First-principles data

rev-vdW-DF2 predicts that PbBrI (R3m) has a lattice parameter a of 4.499 angstrom, a length of lattice vector c of 20.08 angstrom, a ρ of 5.858 g/cc, a mean nearest-neighbour distance of 3.129 angstrom and an average spacing between neighboring layers of 6.694 angstrom.
DFT (PBE) gives a (100) slab of Ru2GeSi (roughly 10 angstroms thick) a lattice parameter a of 4.816 angstrom, a lattice constant b of 4.825 angstrom, a mean nearest-neighbour distance of 2.451 angstrom and an out-of-plane distance between the outermost atoms of 8.150 angstrom.
DFT (PBEsol) predicts that a (11-20) slab of YScN2 (roughly 8 angstroms thick) has a lattice parameter a of 4.742 angstrom, a lattice constant b of 6.634 angstrom, a mean nearest-neighbour distance of 2.129 angstrom and an out-of-plane distance between the outermost atoms of 5.915 angstrom.
rev-vdW-DF2 predicts that GeSb2SeTe3 (R3m) has a lattice parameter a of 4.224 angstrom, a length of lattice vector c of 40.44 angstrom, a ρ of 6.201 g/cc, a mean nearest-neighbour distance of 2.935 angstrom and an average spacing between neighboring layers of 13.48 angstrom.
DFT (PBEsol) gives Ti2CN (P4/mmm) (under +1% of biaxial strain in the (001) plane) a lattice parameter a of 3.033 angstrom and a length of lattice vector c of 4.234 angstrom.
DFT (PBEsol) gives a Sc dopant on a vanadium site (Sc_V) (site 2 of 2) in V3TiO8 (P2/m) (16.7% Sc substitution) a lattice parameter a of 4.583 angstrom, a lattice constant b of 2.906 angstrom, a length of lattice vector c of 9.190 angstrom, a mean dopant-site bond length (CN = 6) of 2.065 angstrom and a change in average atomic volume of 3.902 %.
PBE+D3(BJ) predicts that Pt2SSe3 (P3m1) has a lattice parameter a of 3.723 angstrom and a length of lattice vector c of 9.541 angstrom.
DFT (PBEsol) gives chalcopyrite ZnGeAs2 a lattice parameter a of 5.661 angstrom and a length of lattice vector c of 11.20 angstrom. Measurements on it find a = 5.672, c = 11.153 Å (chalcopyrite, 298 K).
DFT (PBEsol) predicts that Mo3Ru3Co (R3m) has a lattice parameter a of 2.699 angstrom, a length of lattice vector c of 46.02 angstrom, a ρ of 11.15 g/cc, a mean nearest-neighbour distance of 2.667 angstrom and a shortest interatomic distance of 2.625 angstrom.
DFT (PBEsol) gives a Mn dopant on a Ni site (MnNi) in NiCoB2 (C2/m) (substituted fraction x = 1/6) a lattice parameter a of 7.213 angstrom, a lattice constant b of 2.864 angstrom, a length of lattice vector c of 5.973 angstrom, a mean dopant-site bond length (CN = 7) of 2.090 angstrom and a change in average atomic volume of 0.038 %.
DFT (r2SCAN) gives B substituting for C in Si3C (R-3m) (1 in 8) a lattice parameter a of 3.440 angstrom, a length of lattice vector c of 35.05 angstrom, a mean dopant-site bond length (CN = 4) of 2.049 angstrom and a change in average atomic volume of 1.028 %.
PBE+D3(BJ) predicts that a P dopant on a Se site (PSe) (site 4 of 4) in SnSSe (Cm) (substituted fraction x = 1/8) has a lattice parameter a of 23.56 angstrom, a lattice constant b of 3.773 angstrom, a length of lattice vector c of 6.551 angstrom, a mean dopant-site bond length (CN = 3) of 2.603 angstrom and a change in average atomic volume of -3.466 %.
PBE+D3(BJ) predicts that Pd3P2S8 (P-3m1) has a lattice parameter a of 6.794 angstrom, a length of lattice vector c of 7.262 angstrom, a ρ of 3.648 g/cc, a mean nearest-neighbour distance of 2.119 angstrom and an average spacing between neighboring layers of 7.262 angstrom. When it is measured, a = 6.836, c = 7.239 Å (diffraction).
DFT (PBE) predicts that MoW2Si6 (C222) has a lattice parameter a of 4.612 angstrom, a lattice constant b of 7.998 angstrom, a length of lattice vector c of 6.633 angstrom, a ρ of 8.580 g/cc, a mean nearest-neighbour distance of 2.572 angstrom and a shortest interatomic distance of 2.566 angstrom.
DFT (PBE) predicts that an I dopant on a Br site (IBr) in Cs2ClBr (R-3m) (substituted fraction x = 1/7) has a lattice parameter a of 5.133 angstrom, a length of lattice vector c of 25.22 angstrom, a mean dopant-site bond length (CN = 6) of 3.798 angstrom and a change in average atomic volume of 1.407 %.
DFT (PBEsol) predicts that rock salt LuN has a lattice parameter a of 4.699 angstrom, a ρ of 12.10 g/cc, a mean nearest-neighbour distance of 2.349 angstrom and a shortest interatomic distance of 2.349 angstrom. In experiments on it, a = 4.753 Å (NaCl type) and the density is 11.6 g/cm³ (cubic, 298 K).
DFT (PBE) gives Zn substituting for Ga in zinc-blende GaAs (F-43m) (1 in 16) a lattice parameter a of 5.761 angstrom, a mean dopant-site bond length (CN = 4) of 2.465 angstrom and a change in average atomic volume of -0.351 %.
DFT-LDA gives a N dopant on an O site (NO) (4-fold site) in H2FeSO5 (C2/c) (substituted fraction x = 1/20) a lattice parameter a of 6.614 angstrom, a lattice constant b of 7.846 angstrom, a length of lattice vector c of 7.073 angstrom, a mean dopant-site bond length (CN = 2) of 1.037 angstrom and a change in average atomic volume of -3.110 %.
DFT (PBEsol) predicts that a (001) slab of Ag2Au3 (~7 Å thick ({110} of the parent cubic lattice)) has a lattice parameter a of 2.854 angstrom, a lattice constant b of 4.091 angstrom, a mean nearest-neighbour distance of 2.798 angstrom and an out-of-plane distance between the outermost atoms of 5.587 angstrom.
DFT (PBEsol) gives CuAgTi2 (P4mm) a lattice parameter a of 3.154 angstrom and a length of lattice vector c of 6.077 angstrom.
rev-vdW-DF2 predicts that NbCrS2Se2 (P2/m) has a lattice parameter a of 5.791 angstrom, a lattice constant b of 3.399 angstrom, a length of lattice vector c of 5.958 angstrom, a ρ of 5.198 g/cc, a mean nearest-neighbour distance of 2.430 angstrom and a lattice parameter β (conventional cell) of 91.05 deg.
DFT (PBE) gives a Sb dopant on a Te site (SbTe) in cubic HgTe (F-43m) (12.5% Sb substitution) a lattice parameter a of 6.639 angstrom, a mean dopant-site bond length (CN = 4) of 2.769 angstrom and a change in average atomic volume of -0.787 %.
DFT (PBEsol) gives a Sb dopant on a Ge site (SbGe) (site 3 of 3) in Ge3Si (Pmm2) (-3% equibiaxial strain in (100) ∥ cubic {110}, replacing 1 in every 48) a lattice parameter a of 3.858 angstrom, a lattice constant b of 4.061 angstrom, a length of lattice vector c of 5.441 angstrom, a mean dopant-site bond length (CN = 4) of 2.576 angstrom and a change in average atomic volume of 0.632 %.
DFT (PBEsol) gives an Ir dopant on a Co site (IrCo) (next to 3 Co, 5 Fe and 4 Mn) in Co2Fe2Mn (Imm2) (substituted fraction x = 1/14) (remark: doubtful) a lattice parameter a of 2.445 angstrom, a lattice constant b of 3.475 angstrom, a length of lattice vector c of 12.31 angstrom, a mean dopant-site bond length (CN = 12) of 2.505 angstrom and a change in average atomic volume of 2.668 %.